Task: estimate the B3PW91 result for cubic Sc₃BSn (space group Pm3̄m).
Answer: theoretical electronic band gap 0.00 eV

Task: estimate the HSE06 result for rhombohedral BaTiO3 (space group R3m).
Answer: theoretical electronic band gap 3.74 eV
As measured, BaTiO3 (P4mm) has a band gap of 3.2 eV.

Task: estimate the GW (G₀W₀@PBE) result for cubic sodium telluride (space group Fm3̄m).
Answer: theoretical electronic band gap 3.52 eV

Task: estimate the SCC-DFTB (tight binding) result for diamond (carbon) ((001) in-plane biaxial strain of +0.8%).
Answer: theoretical electronic band gap 6.59 eV
When unstrained C (diamond, Fd-3m) is measured, the band gap is 5.3 eV (0 K).

Q: What does PBE0@PBE give for Zn2SSe (space group P-4m2) (+1.5% biaxial strain in the (001) plane)?
A: The theoretical electronic band gap is 3.43 eV.

Q: What does HSE06@PBE give for vacancy-ordered double perovskite cesium hexachlorogermanate (in the Cs₂SnCl₆ lattice)?
A: The theoretical electronic band gap is 3.57 eV.

Task: estimate the HSE06 result for trigonal magnesium germanium nitride (space group P3m1) ((0001) in-plane biaxial strain of +0.8%).
Answer: theoretical electronic band gap 1.35 eV
As measured, MgGeN2 (Pna21) has a band gap of 4.28 eV (film, optical transmittance).

Task: estimate the rev-vdW-DF2 result for perovskite potassium tantalate.
Answer: theoretical electronic band gap 2.11 eV
Experiment gives it a band gap of 3.6 eV (powder, diffuse reflectance absorption spectroscopy).

Task: estimate the B3LYP result for rock-salt barium oxide.
Answer: theoretical electronic band gap 3.70 eV
Measurements on it find a band gap of 4.2 eV (single crystal).

Q: What does LDA give for calcite lutetium borate (space group R3̄c)?
A: The theoretical electronic band gap is 5.11 eV.

Q: What does r²SCANh give for rock-salt strontium sulfide (space group Fm3̄m) (strained +4.5% in shear between [001] and [110])?
A: The theoretical electronic band gap is 3.33 eV.
Measurements on unstrained SrS (Fm-3m) find a band gap of 4.1 eV (298 K).

Task: estimate the GLLB-SC result for rutile tin dioxide (space group P4₂/mnm) (at 4 GPa).
Answer: theoretical electronic band gap 3.29 eV
Experiment gives SnO2 (P42/mnm) a band gap of 3.5 eV (n-type electrode).

Q: What does revTPSS give for CsCl-type YIr?
A: The theoretical electronic band gap is 0.00 eV.

Q: What does MS2 give for cubic K3Bi (space group Fm-3m)?
A: The theoretical electronic band gap is 0.54 eV.

Q: What does PBEsol give for hexagonal Au₂InSn (space group P6̄m2)?
A: The theoretical electronic band gap is 0.00 eV.

Q: What does PBE+D3(BJ) give for antifluorite sodium selenide ((111) in-plane biaxial strain of +0.5%)?
A: The theoretical electronic band gap is 2.16 eV.